Simulation summary

Compound	Space group	Functional	Volume [Å3/atom]	measured
RuCo2NiSi8	Cm	GGA-PBE	14	-
Ge3SnSi2N8	R-3m	GGA-PBEsol	10	-
ordered Mg0.5Cd0.5F2	P4/mmm	GGA-PBEsol	12	-
Hf2Te2HF3	Fmmm	PET-MAD-S 1.6 (machine-learned potential)	23	-
Cu2Sb	P4/nmm	PET-OMat-S (machine-learned potential)	16	volume 16.28 Å³/atom (diffraction)
HgZnSeTe	P3m1	GGA-PBE	30	-
GaAl4PAs4	R3m	PBEsol+D3(BJ)-ATM	22	-
B-α CsSnI3	-	PET-OMAD-S (machine-learned potential)	46	CsSnI3 (Pnma): volume 43.59 Å³/atom (300 K, diffraction)
Cs4NCl	P-43m	GGA-PBEsol	62	-
ordered Ta0.25Nb0.75N	Imm2	PET-MAD-S 1.6 (machine-learned potential)	11	-
In3Ga2P3As2	Cm	PET-OMat-S (machine-learned potential)	25	-
ThFe2CSi	Cmcm	MACE-MPA-0 (machine-learned potential)	14	-
Si4GeC3	P-43m	PET-OMAD-S (machine-learned potential)	13	-
Hf2CN	P4/mmm	MACE-MPA-0 (machine-learned potential)	12	-
Sr3Ta2NbO9	P-3m1	r2SCAN+rVV10	13	-
PbSi2Ge2C5	R3m	GGA-PBEsol	12	-
Si-III	-	optB86b-vdW	18	volume 18.26 Å³/atom (diffraction)
AsSb3Se6	Cm	PBE+D3(BJ)	25	-
ordered PbS0.2Se0.8	I4/mmm	PET-OMat-S (machine-learned potential)	29	-
Fe3Ge	P63/mmc	LDA	11	volume 12.21 Å³/atom (diffraction)
InGa5P3SbAs2	Pm	PW91	24	-
SnSiGe2	Cm	GGA-PBEsol	26	-
ordered Sn0.25Si0.75	P3m1	PET-OMat-S (machine-learned potential)	24	-
HfWCN	P31m	r²SCAN	11	-